DFT results

Compound, Symmetry, Case, Method, Remark, Result, experiment
MoHfN2, #164, -, PBE, -, lattice constant a 2.962 Å; lattice constant c 5.806 Å; density 11.39 g/cm³; mean distance to the nearest neighbour 2.229 Å, -
NiPtSi2, #31, ε_biax = -1.6% in the (100) plane, PBE, -, lattice constant a 3.587 Å; lattice constant b 5.316 Å; lattice constant c 5.742 Å; density 9.400 g/cm³; mean distance to the nearest neighbour 2.358 Å; shortest distance from Ni to its first shell of neighbours 2.366 Å, -
ordered Ge0.5Si0.5C, #187, at p = 4 GPa, PBE+D3(BJ), -, lattice constant a 3.157 Å; lattice constant c 6.343 Å; density 3.783 g/cm³; mean distance to the nearest neighbour 1.823 Å; shortest distance from C to its first shell of neighbours 1.823 Å; longest distance from C to its first shell of neighbours 1.823 Å, -
Si2GeO6, C2, -, PBEsol, -, lattice constant a 8.657 Å; lattice constant b 4.922 Å; lattice constant c 5.522 Å; density 3.174 g/cm³; mean distance to the nearest neighbour 1.650 Å; β of the conventional cell 90.65 °, -
Pt2Ni4Si3, #38, +0.5% [010] uniaxial strain, PBE, -, lattice constant a 3.303 Å; lattice constant b 11.12 Å; lattice constant c 6.261 Å; density 10.24 g/cm³; mean distance to the nearest neighbour 2.341 Å; shortest distance from Pt to its first shell of neighbours 2.353 Å, -
Bi2O2Se (bismuth oxyselenide), #139, -, PBE, -, lattice constant a 3.927 Å; lattice constant c 12.40 Å; density 9.186 g/cm³; mean distance to the nearest neighbour 2.538 Å; shortest distance from Se to its first shell of neighbours 3.322 Å; longest distance from Se to its first shell of neighbours 3.927 Å, "a = 3.88, c = 12.16 Å (tetragonal layered)"
CuHgAs, #129, at p = 6 GPa, PBE, -, lattice constant a 3.855 Å; lattice constant c 7.154 Å; density 10.59 g/cm³; mean distance to the nearest neighbour 2.476 Å; shortest distance from Hg to its first shell of neighbours 2.726 Å; longest distance from Hg to its first shell of neighbours 2.831 Å, -
WZ aluminum arsenide, -, -2.4% [11-20] uniaxial strain, PBEsol, -, lattice constant a 4.009 Å; lattice constant c 6.613 Å; density 3.738 g/cm³; mean distance to the nearest neighbour 2.441 Å; shortest distance from As to its first shell of neighbours 2.441 Å; longest distance from As to its first shell of neighbours 2.464 Å, "unstrained AlAs (zincblende, F-43m): density = 3.74 g/cm³ (300 K)"
NbVO4, #65, ε_biax = +2% in the (010) plane, PBEsol, -, lattice constant a 6.702 Å; lattice constant b 6.604 Å; lattice constant c 3.010 Å; density 5.181 g/cm³; mean distance to the nearest neighbour 1.990 Å; shortest distance from V to its first shell of neighbours 1.975 Å, -
PtZrSi2, #31, ε_biax = +2.4% in the (010) plane, PBE, -, lattice constant a 4.190 Å; lattice constant b 5.684 Å; lattice constant c 5.478 Å; density 8.720 g/cm³; mean distance to the nearest neighbour 2.615 Å; shortest distance from Zr to its first shell of neighbours 2.818 Å, -
ordered GaAs0.75Sb0.25, #25, -, r2SCAN, -, lattice constant a 4.092 Å; lattice constant b 8.188 Å; lattice constant c 5.778 Å; density 5.363 g/cm³; mean distance to the nearest neighbour 2.479 Å, -
MgHfHg6, P-6m2, -0.75% uniaxial strain along [0001], r2SCAN, -, lattice constant a 6.449 Å; lattice constant c 4.772 Å; density 13.59 g/cm³; mean distance to the nearest neighbour 2.998 Å; shortest distance from Hg to its first shell of neighbours 2.996 Å; longest distance from Hg to its first shell of neighbours 3.311 Å, -
greenockite (cadmium(II) sulfide), -, ε_biax = +1.2% in the (0001) plane, PBEsol, -, lattice constant a 4.179 Å; lattice constant c 6.643 Å; density 4.775 g/cm³; mean distance to the nearest neighbour 2.537 Å; shortest distance from Cd to its first shell of neighbours 2.537 Å; longest distance from Cd to its first shell of neighbours 2.537 Å, "unstrained CdS (P63mc): density = 4.8 g/cm³ (Ag-activated scintillator); unstrained CdS (hexagonal, P63mc): a = 4.135, c = 6.749 Å"
AlSc2As3, #187, -, PBEsol, -, lattice constant a 3.781 Å; lattice constant c 9.558 Å; density 4.794 g/cm³; mean distance to the nearest neighbour 2.693 Å, -
V2Mo2S7Se, #156, -, PBE+D3(BJ), -, lattice constant a 3.162 Å; lattice constant c 23.88 Å; density 4.796 g/cm³; mean distance to the nearest neighbour 2.382 Å, -
ScSr2TaO6, Pmm2, -, PBE, -, lattice constant a 4.067 Å; lattice constant b 8.226 Å; lattice constant c 4.076 Å; density 6.053 g/cm³; mean distance to the nearest neighbour 2.137 Å; shortest distance from Ta to its first shell of neighbours 1.958 Å, -
MnHgSe2, Cm, +1% uniaxial strain along [001], PBE, -, lattice constant a 7.361 Å; lattice constant b 4.287 Å; lattice constant c 7.455 Å; density 6.207 g/cm³; mean distance to the nearest neighbour 2.569 Å; shortest distance from Mn to its first shell of neighbours 2.525 Å, -
Al3In2Sc2N7, #160, ε_biax = +3% in the (0001) plane, PBEsol, -, lattice constant a 3.171 Å; lattice constant c 52.38 Å; density 5.446 g/cm³; mean distance to the nearest neighbour 2.186 Å; shortest distance from Al to its first shell of neighbours 2.129 Å; longest distance from Al to its first shell of neighbours 2.164 Å, -
PbSi3C3Sn, P3m1, -, rVV10, -, lattice constant a 3.161 Å; lattice constant c 14.47 Å; density 5.920 g/cm³; mean distance to the nearest neighbour 2.081 Å; shortest distance from C to its first shell of neighbours 1.915 Å; longest distance from C to its first shell of neighbours 1.933 Å, -
ordered W0.25Mo0.75Se2, #25, -, rev-vdW-DF2, -, lattice constant a 3.303 Å; lattice constant b 13.04 Å; lattice constant c 5.721 Å; density 7.438 g/cm³; mean distance to the nearest neighbour 2.541 Å; shortest distance from Mo to its first shell of neighbours 2.539 Å, -
ordered Mg0.2Cd0.8O, #8, at p = 5 GPa, PBEsol, -, lattice constant a 11.46 Å; lattice constant b 3.421 Å; lattice constant c 8.496 Å; density 6.335 g/cm³; mean distance to the nearest neighbour 2.070 Å; shortest distance from Mg to its first shell of neighbours 1.940 Å, -
MnZn3, Pm-3m, -, PBEsol, not the ground state, lattice constant a 3.729 Å; density 8.039 g/cm³; mean distance to the nearest neighbour 2.637 Å, "a = 3.85 Å (L1_2, alpha, stable below 320 C)"
Sn2Pb4S4TeSe, #38, ε_biax = -0.5% in the (001) plane, PBE, -, lattice constant a 6.008 Å; lattice constant b 6.013 Å; lattice constant c 19.60 Å; density 6.571 g/cm³; mean distance to the nearest neighbour 2.835 Å; shortest distance from Se to its first shell of neighbours 3.037 Å, -
hexagonal lithium zinc antimonide, -, -, r2SCAN, -, lattice constant a 4.418 Å; lattice constant c 7.167 Å; density 5.319 g/cm³; mean distance to the nearest neighbour 2.732 Å; shortest distance from Sb to its first shell of neighbours 2.687 Å; longest distance from Sb to its first shell of neighbours 3.271 Å, "a = 4.431, c = 7.157 Å (GaGeLi type, diffractometer), density = 5.222 g/cm³ (GaGeLi type)"